AlIn$_3$NSb$_3$ (R3m, #160)
functional: PET-MAD-S 1.6 (machine-learned potential)
average volume per atom: 27 Å^3/atom

Li$_2$SnMoO$_6$ (R$\bar{3}$, #148), -4.5% biaxial strain in the (0001) plane, other dimensions held
functional: DFT-LDA
mean NN distance: 1.844 Å
shortest bond length from O to its first coordination sphere: 1.820 Å
largest O–ligand distance in the first coordination shell: 2.004 Å

wurtzite InSb (P63mc)
functional: GGA-PBE
length of lattice vector a: 4.661 Å
lattice constant c: 7.670 Å
crystallographic density D$_x$: 5.444 g/cm^3
mean NN distance: 2.859 Å
shortest bond length from Sb to its first coordination sphere: 2.859 Å
largest Sb–ligand distance in the first coordination shell: 2.869 Å
measured: InSb (P63mc): a = 4.571, c = 7.522 Å (nanostructure, X-ray diffraction); InSb (zincblende, F-43m): density 5.7751 g/cm³ (300 K)

W3GeSi5 (Cm)
functional: GGA-PBEsol
average volume per atom: 14 Å^3/atom